First-principles data

formula; space group; system; theory; remark; V/N [A^3/atom]; experiment
AgCuS; Cmcm; +2.4% uniaxial strain along [100]; DFT-r2SCAN; -; 18.3; unstrained AgCuS (Cmcm): volume = 18.00 Å³/atom (diffraction)
InGaAl4N6; Cm, #8; -2% (010) biaxial strain; PET-MAD-S 1.6 (machine-learned potential); -; 11.1; -
InGaTe2; P-6m2, #187; +0.8% (0001) biaxial strain; PBEsol+D3; -; 32.4; -
clinocervantite (SbO2); -; under uniaxial strain of -1.5% in the [100] direction; DFT-PBEsol; -; 12.7; unstrained SbO2 (C2/c): volume = 12.66 Å³/atom (diffraction)
TaVN2; P4/mmm, #123; -; MACE-MPA-0 (machine-learned potential); not the ground state; 9.8; -
PbSi7C4Ge4; P3m1, #156; under 5 GPa pressure; DFT-PBEsol; -; 14.6; -
ZrNi; P4/nmm, #129; under 7.5 GPa pressure; DFT-PBEsol; -; 15.2; ZrNi (Cmcm) at ambient pressure: volume = 16.65 Å³/atom (diffraction)
Mg4SSe3; P3m1, #156; -; DFT-r2SCAN; -; 25.2; -
NaBaZrTaO6; F-43m; -; DFT-PBEsol; -; 13.5; -
CoFe2O4; Fd-3m; +1% biaxial strain in the (001) plane; rigid-ion Morse (force field); -; 10.4; -
TaNb2N3; P21/m, #11; -; DFT-r2SCAN; -; 10.7; -
CuAu-ordered Ga2PAs; P-4m2; -0.5% uniaxial strain along [001]; DFT-PBE; -; 22.5; -
cubic Laves phase ScNi2; -; -; DFT-PBEsol; -; 13.2; volume = 13.84 Å³/atom (diffraction)
Hf2TiMoN4; P4mm; at 9 GPa; PET-OMAD-S (machine-learned potential); -; 10.3; -
CoNi3Si8; Cmmm, #65; under uniaxial strain of +3% in the [001] direction; MACE-MPA-0 (machine-learned potential); -; 13.4; -
In3GaSb4; Pmm2, #25; -; DFT-PBEsol; -; 33.1; -
Sr2TiSnO6; P4/mmm, #123; P4/mmm ordering, 67% unlike pairs; rigid-ion Morse (force field); -; 12.8; -
ScPb2SbO6; P4/mmm, #123; -; DFT-r2SCAN; -; 13.4; -
NbTi3O8; C222, #21; -; DFT-PBEsol; -; 11.8; -
Mo2SSe2Te; P3m1, #156; under uniaxial strain of -2.25% in the [0001] direction; MACE-MPA-0+D3(BJ) (machine-learned potential); -; 20.2; -
rock-salt InN; Fm-3m; -; LAK; -; 13.0; InN (P63mc): volume = 15.39 Å³/atom (diffraction)
Pt3PdGeSi3; Pm, #6; -0.5% (010) biaxial strain; DFT-r2SCAN; -; 15.3; -
HfZr; P-6m2; -; DFT-PBE; -; 23.0; -
Cu2CrOF4; Cmcm, #63; -; PBE+U; -; 13.3; -